First-principles data

cubic SnCoCu6S8 (F-43m, no. 216) | r2SCAN | intraband plasma frequency: 2.47 eV | r.m.s. Fermi speed: 2.54 ×10⁵ m/s | product of resistivity and mean free path: 24.2 ×10⁻¹⁶ Ω m² | transport spin polarisation: 57 %
Li6CdPb (R-3m) | r2SCAN | intraband plasma frequency: 5.06 eV | r.m.s. Fermi speed: 7.38 ×10⁵ m/s | product of resistivity and mean free path: 15.2 ×10⁻¹⁶ Ω m² | minimum plasma frequency: 4.42 eV | maximum plasma energy ħω_p: 5.35 eV | resistivity–mean free path product along the best axis: 14.0 ×10⁻¹⁶ Ω m²
hexagonal GaPtLa (P6_3/mmc, no. 194) | r2SCAN | intraband plasma frequency: 4.24 eV | r.m.s. Fermi speed: 4.59 ×10⁵ m/s | product of resistivity and mean free path: 13.6 ×10⁻¹⁶ Ω m² | minimum plasma frequency: 4.11 eV | maximum plasma energy ħω_p: 4.49 eV | resistivity–mean free path product along the best axis: 11.6 ×10⁻¹⁶ Ω m²
MgScNb2N4 (P2/m) | r2SCAN | intraband plasma frequency: 5.26 eV | r.m.s. Fermi speed: 5.45 ×10⁵ m/s | product of resistivity and mean free path: 10.5 ×10⁻¹⁶ Ω m² | minimum plasma frequency: 3.50 eV | maximum plasma energy ħω_p: 5.98 eV | resistivity–mean free path product along the best axis: 8.20 ×10⁻¹⁶ Ω m²
γ′-tetranickel nitride | r2SCAN | intraband plasma frequency: 3.74 eV | r.m.s. Fermi speed: 2.51 ×10⁵ m/s | product of resistivity and mean free path: 9.57 ×10⁻¹⁶ Ω m² | transport spin polarisation: 2 %
LaRh2Ga2 (I4/mmm) | r2SCAN | intraband plasma frequency: 4.50 eV | r.m.s. Fermi speed: 5.82 ×10⁵ m/s | product of resistivity and mean free path: 15.2 ×10⁻¹⁶ Ω m² | minimum plasma frequency: 3.47 eV | maximum plasma energy ħω_p: 6.06 eV | resistivity–mean free path product along the best axis: 8.97 ×10⁻¹⁶ Ω m²
tetragonal Cu8Mn (I4/mmm, no. 139) | r2SCAN | intraband plasma frequency: 5.48 eV | r.m.s. Fermi speed: 5.94 ×10⁵ m/s | product of resistivity and mean free path: 10.5 ×10⁻¹⁶ Ω m² | minimum plasma frequency: 5.19 eV | maximum plasma energy ħω_p: 6.02 eV | resistivity–mean free path product along the best axis: 9.17 ×10⁻¹⁶ Ω m²
Ca4Ag2ZnGa (R-3m) | r2SCAN | intraband plasma frequency: 4.56 eV | r.m.s. Fermi speed: 6.67 ×10⁵ m/s | product of resistivity and mean free path: 17.2 ×10⁻¹⁶ Ω m² | minimum plasma frequency: 4.47 eV | maximum plasma energy ħω_p: 4.74 eV | resistivity–mean free path product along the best axis: 16.8 ×10⁻¹⁶ Ω m²
Pd2IrTe6 (P-31m) | r²SCAN+rVV10 | intraband plasma frequency: 4.47 eV | r.m.s. Fermi speed: 8.03 ×10⁵ m/s | product of resistivity and mean free path: 21.3 ×10⁻¹⁶ Ω m² | minimum plasma frequency: 3.91 eV | maximum plasma energy ħω_p: 4.73 eV | resistivity–mean free path product along the best axis: 19.5 ×10⁻¹⁶ Ω m²
orthorhombic Cr2TiSi6 (C222, no. 21) | r2SCAN | intraband plasma frequency: 2.46 eV | r.m.s. Fermi speed: 3.44 ×10⁵ m/s | product of resistivity and mean free path: 34.0 ×10⁻¹⁶ Ω m² | minimum plasma frequency: 2.25 eV | maximum plasma energy ħω_p: 2.75 eV | resistivity–mean free path product along the best axis: 30.9 ×10⁻¹⁶ Ω m²
tetragonal ZnPt2Mo (P4/mmm, no. 123) | r2SCAN | intraband plasma frequency: 4.61 eV | r.m.s. Fermi speed: 4.90 ×10⁵ m/s | product of resistivity and mean free path: 14.1 ×10⁻¹⁶ Ω m² | minimum plasma frequency: 4.43 eV | maximum plasma energy ħω_p: 4.94 eV | resistivity–mean free path product along the best axis: 13.0 ×10⁻¹⁶ Ω m²
tetragonal Mg2Si (magnesium silicide) (P4/nmm, no. 129) | r2SCAN | intraband plasma frequency: 3.86 eV | r.m.s. Fermi speed: 6.33 ×10⁵ m/s | product of resistivity and mean free path: 22.7 ×10⁻¹⁶ Ω m² | minimum plasma frequency: 2.88 eV | maximum plasma energy ħω_p: 4.26 eV | resistivity–mean free path product along the best axis: 19.1 ×10⁻¹⁶ Ω m²
tetragonal ZrHfSc2O (P4/mmm, no. 123) | r2SCAN | intraband plasma frequency: 2.50 eV | r.m.s. Fermi speed: 2.41 ×10⁵ m/s | product of resistivity and mean free path: 21.9 ×10⁻¹⁶ Ω m² | minimum plasma frequency: 2.37 eV | maximum plasma energy ħω_p: 2.74 eV | resistivity–mean free path product along the best axis: 20.9 ×10⁻¹⁶ Ω m²
orthorhombic GaIrV2 (Immm, no. 71) | r2SCAN | intraband plasma frequency: 3.28 eV | r.m.s. Fermi speed: 3.59 ×10⁵ m/s | product of resistivity and mean free path: 17.6 ×10⁻¹⁶ Ω m² | minimum plasma frequency: 2.15 eV | maximum plasma energy ħω_p: 4.12 eV | resistivity–mean free path product along the best axis: 12.1 ×10⁻¹⁶ Ω m²
hexagonal CoNbB4 (P6/mmm, no. 191) | r2SCAN | intraband plasma frequency: 3.51 eV | r.m.s. Fermi speed: 4.21 ×10⁵ m/s | product of resistivity and mean free path: 18.1 ×10⁻¹⁶ Ω m² | minimum plasma frequency: 2.91 eV | maximum plasma energy ħω_p: 4.46 eV | resistivity–mean free path product along the best axis: 11.7 ×10⁻¹⁶ Ω m²
Ca2N (Fd-3m) | r2SCAN | intraband plasma frequency: 0.42 eV | r.m.s. Fermi speed: 1.86 ×10⁵ m/s | product of resistivity and mean free path: 626 ×10⁻¹⁶ Ω m²; vs experiment: Ca2N (R-3m): plasma energy = 2.78 eV (Drude-Lorentz fit to reflectivity)
Ba2Pt6GaB (R-3m) | r2SCAN | intraband plasma frequency: 3.29 eV | r.m.s. Fermi speed: 4.41 ×10⁵ m/s | product of resistivity and mean free path: 21.6 ×10⁻¹⁶ Ω m² | minimum plasma frequency: 1.89 eV | maximum plasma energy ħω_p: 3.80 eV | resistivity–mean free path product along the best axis: 16.7 ×10⁻¹⁶ Ω m²
orthorhombic Ir2GeSb (Pmc2_1, no. 26) | r2SCAN | intraband plasma frequency: 3.64 eV | r.m.s. Fermi speed: 7.71 ×10⁵ m/s | product of resistivity and mean free path: 29.1 ×10⁻¹⁶ Ω m² | minimum plasma frequency: 2.67 eV | maximum plasma energy ħω_p: 4.93 eV | resistivity–mean free path product along the best axis: 15.6 ×10⁻¹⁶ Ω m²
tetragonal InPd4Ba2Ge3 (P-4m2, no. 115) | r2SCAN | intraband plasma frequency: 4.10 eV | r.m.s. Fermi speed: 4.61 ×10⁵ m/s | product of resistivity and mean free path: 14.7 ×10⁻¹⁶ Ω m² | minimum plasma frequency: 3.17 eV | maximum plasma energy ħω_p: 4.49 eV | resistivity–mean free path product along the best axis: 12.1 ×10⁻¹⁶ Ω m²
HgCd4O5 (I4/m) | r2SCAN | intraband plasma frequency: 1.08 eV | r.m.s. Fermi speed: 2.70 ×10⁵ m/s | product of resistivity and mean free path: 200 ×10⁻¹⁶ Ω m² | minimum plasma frequency: 1.02 eV | maximum plasma energy ħω_p: 1.20 eV | resistivity–mean free path product along the best axis: 114 ×10⁻¹⁶ Ω m²
orthorhombic NiGeAs (Pmn2_1, no. 31) | r2SCAN | intraband plasma frequency: 3.90 eV | r.m.s. Fermi speed: 7.15 ×10⁵ m/s | product of resistivity and mean free path: 23.9 ×10⁻¹⁶ Ω m² | minimum plasma frequency: 2.40 eV | maximum plasma energy ħω_p: 5.75 eV | resistivity–mean free path product along the best axis: 11.4 ×10⁻¹⁶ Ω m²
orthorhombic IrMoP (Pnma, no. 62) | r2SCAN | intraband plasma frequency: 1.28 eV | r.m.s. Fermi speed: 2.09 ×10⁵ m/s | product of resistivity and mean free path: 71.8 ×10⁻¹⁶ Ω m² | minimum plasma frequency: 1.05 eV | maximum plasma energy ħω_p: 1.57 eV | resistivity–mean free path product along the best axis: 50.0 ×10⁻¹⁶ Ω m²
orthorhombic Co5Ti (Cmmm, no. 65) | r2SCAN | intraband plasma frequency: 4.30 eV | r.m.s. Fermi speed: 3.55 ×10⁵ m/s | product of resistivity and mean free path: 10.9 ×10⁻¹⁶ Ω m² | minimum plasma frequency: 3.35 eV | maximum plasma energy ħω_p: 4.98 eV | resistivity–mean free path product along the best axis: 8.12 ×10⁻¹⁶ Ω m²
orthorhombic VZrB3 (Cmcm, no. 63) | r2SCAN | intraband plasma frequency: 3.29 eV | r.m.s. Fermi speed: 4.51 ×10⁵ m/s | product of resistivity and mean free path: 22.4 ×10⁻¹⁶ Ω m² | minimum plasma frequency: 3.09 eV | maximum plasma energy ħω_p: 3.63 eV | resistivity–mean free path product along the best axis: 17.6 ×10⁻¹⁶ Ω m²
monoclinic Ga3IrSr3 (C2/m, no. 12) | r2SCAN | intraband plasma frequency: 2.61 eV | r.m.s. Fermi speed: 2.97 ×10⁵ m/s | product of resistivity and mean free path: 24.6 ×10⁻¹⁶ Ω m² | minimum plasma frequency: 1.27 eV | maximum plasma energy ħω_p: 3.68 eV | resistivity–mean free path product along the best axis: 13.1 ×10⁻¹⁶ Ω m²
Ce2TiReN6 (P21/c) | r2SCAN | intraband plasma frequency: 2.57 eV | r.m.s. Fermi speed: 2.84 ×10⁵ m/s | product of resistivity and mean free path: 22.7 ×10⁻¹⁶ Ω m² | minimum plasma frequency: 2.30 eV | maximum plasma energy ħω_p: 2.79 eV | resistivity–mean free path product along the best axis: 20.4 ×10⁻¹⁶ Ω m²
hexagonal Ga3RhY3Si2 (P-62m, no. 189) | r2SCAN | intraband plasma frequency: 2.88 eV | r.m.s. Fermi speed: 5.24 ×10⁵ m/s | product of resistivity and mean free path: 32.1 ×10⁻¹⁶ Ω m² | minimum plasma frequency: 2.72 eV | maximum plasma energy ħω_p: 3.18 eV | resistivity–mean free path product along the best axis: 23.4 ×10⁻¹⁶ Ω m²
tetragonal AgRh2La2 (P4/mbm, no. 127) | r2SCAN | intraband plasma frequency: 3.28 eV | r.m.s. Fermi speed: 4.01 ×10⁵ m/s | product of resistivity and mean free path: 19.6 ×10⁻¹⁶ Ω m² | minimum plasma frequency: 3.18 eV | maximum plasma energy ħω_p: 3.48 eV | resistivity–mean free path product along the best axis: 17.0 ×10⁻¹⁶ Ω m²
cubic TlPr3 (Pm-3m, no. 221) | r2SCAN | intraband plasma frequency: 3.12 eV | r.m.s. Fermi speed: 3.43 ×10⁵ m/s | product of resistivity and mean free path: 18.9 ×10⁻¹⁶ Ω m² | transport spin polarisation: 4 %
cubic RuMnCrSb (F-43m, no. 216) | r2SCAN | intraband plasma frequency: 2.66 eV | r.m.s. Fermi speed: 2.29 ×10⁵ m/s | product of resistivity and mean free path: 22.8 ×10⁻¹⁶ Ω m² | transport spin polarisation: 48 %
cubic VTa3Sr4O12 (Im-3m, no. 229) | r²SCAN+U | intraband plasma frequency: 2.25 eV | r.m.s. Fermi speed: 4.42 ×10⁵ m/s | product of resistivity and mean free path: 43.5 ×10⁻¹⁶ Ω m² | transport spin polarisation: -100 %
rhombohedral AuPt2Si4 (R-3m, no. 166) | r2SCAN | intraband plasma frequency: 5.36 eV | r.m.s. Fermi speed: 8.88 ×10⁵ m/s | product of resistivity and mean free path: 15.6 ×10⁻¹⁶ Ω m² | minimum plasma frequency: 3.60 eV | maximum plasma energy ħω_p: 6.05 eV | resistivity–mean free path product along the best axis: 12.5 ×10⁻¹⁶ Ω m²